Simulation summary

Calculations on NaPb2Sn (P4/mmm) with r2SCAN+rVV10 yield a volume of 28 Å³ per atom.
With r²SCAN, we obtain for Ca3SbN (No. 194) a volume of 23 Å³ per atom. In the lab, Ca3SbN (Pm-3m) shows a volume of 22.87 Å³/atom (diffraction).
With PBEsol, we obtain for Ta2CrB6 (No. 191) a volume of 9 Å³ per atom.
Calculations on CaLu2Po4 (No. 65) with r2SCAN+rVV10 yield a volume of 34 Å³ per atom.